First-principles data

Task: estimate the MACE-MPA-0 (machine-learned potential) result for B2 TaRu (space group Pm-3m).
Answer: cell volume per atom 16 Å³/atom
In the lab, it shows a volume of 16.19 Å³/atom (diffraction).

Q: What does PBE give for ZrWB4 (space group P-6m2)?
A: The cell volume per atom is 10 Å³/atom.

Task: estimate the rev-vdW-DF2 result for Mo2Sn2S5Se3 (space group Cm).
Answer: cell volume per atom 22 Å³/atom

Task: estimate the r2SCAN+D3(BJ) result for Cu2InScO4 (space group P-3m1).
Answer: cell volume per atom 13 Å³/atom

Q: What does PBEsol give for Nb2O5 (space group Pmm2)?
A: The cell volume per atom is 12 Å³/atom.
Measurements on Nb2O5 (C2/c) find a volume of 11.91 Å³/atom (diffraction).

Task: estimate the PBEsol result for Li2TaNbO6 (space group R-3).
Answer: cell volume per atom 11 Å³/atom

Q: What does MACE-MPA-0 (machine-learned potential) give for Ga3AlP4 (space group Cm) (ε_biax = +3% in the (001) plane)?
A: The cell volume per atom is 22 Å³/atom.

Task: estimate the PBE+U result for HgV2P4O14 (space group P-1).
Answer: cell volume per atom 13 Å³/atom
Experimentally, HgV2P4O14 (P-1) has a volume of 12.29 Å³/atom (diffraction).

Q: What does MACE-MPA-0 (machine-learned potential) give for RbKS3 (space group Cmc21)?
A: The cell volume per atom is 31 Å³/atom.

Q: What does PET-OMat-S (machine-learned potential) give for Ga4P3As (space group Cm)?
A: The cell volume per atom is 22 Å³/atom.

Task: estimate the PET-OMAD-S (machine-learned potential) result for rutile WO2 (ε_biax = +1.2% in the (001) plane).
Answer: cell volume per atom 11 Å³/atom
In the lab, unstrained WO2 (P21/c) shows a volume of 11.09 Å³/atom (diffraction).

Task: estimate the rev-vdW-DF2 result for FeNbSe4 (space group P-6m2) (+2.4% biaxial strain in the (0001) plane).
Answer: cell volume per atom 21 Å³/atom